Simulation summary

Calculations on AuRbI₄O₁₂ in C2 with HISS yield a calculated largest gap near EF of 4.361 eV and a calculated gap between the highest occupied and lowest unoccupied levels of 4.361 eV. In experiments on AuRbI4O12 (C2), the band gap is 2.5 eV.
Calculations on Sb incorporated on the Bi sublattice (SbBi) in bismuth tantalum oxide BiTaO₄ in Pnc2 (1-in-4 replacement) with r²SCAN+D3(BJ)-ATM yield a calculated largest gap near EF of 3.154 eV and a calculated gap between the highest occupied and lowest unoccupied levels of 3.154 eV. Measurements on undoped BiTaO4 (phase not stated) find a band gap of 2.7 eV.
With HSE06, we obtain for Ca substituting for K in KNbO3 in Amm2 (1 in 6) a calculated largest gap near EF of 2.969 eV and a calculated gap between the highest occupied and lowest unoccupied levels of 0.000 eV.
Calculations on cooperite (PtS) with HSE06 yield a calculated largest gap near EF of 1.631 eV and a calculated gap between the highest occupied and lowest unoccupied levels of 1.631 eV. Experimentally, it has a band gap of 0.64 eV (tetragonal, B17, polycrystal, thermal gap, p-type).
With HSE06, we obtain for Bi incorporated on the Te sublattice (BiTe) (4-fold site) in strontium telluride SrTe₃ in P4̄2₁m (1-in-24 replacement) a calculated largest gap near EF of 0.837 eV and a calculated gap between the highest occupied and lowest unoccupied levels of 0.000 eV.
With HSE06, we obtain for Cl incorporated on the O sublattice (Cl_O) (site 5 of 7) in V₂SrP₄O₁₄ in P1̄ (1-in-28 replacement) (remark: doubtful) a calculated largest gap near EF of 1.512 eV.
Calculations on Pt substituting for Be in BeO in P42/mnm (3.12% Pt) with B3LYP yield a calculated largest gap near EF of 2.747 eV, a calculated gap between the highest occupied and lowest unoccupied levels of 2.590 eV, a total spin moment ms of the cell of 2 μ_B and a largest local spin magnetic moment μ_spin of 1.118 μ_B. In the lab, undoped BeO (P63mc) shows a band gap of 10.4 eV.
Calculations on a neutral Sb monovacancy (VSb) (next to 2 Se and 4 Te) in a sheet of Sb₂SeTe₂ (supercell of 20 atoms) with rVV10 yield a calculated largest gap near EF of 0.218 eV and a calculated gap between the highest occupied and lowest unoccupied levels of 0.000 eV.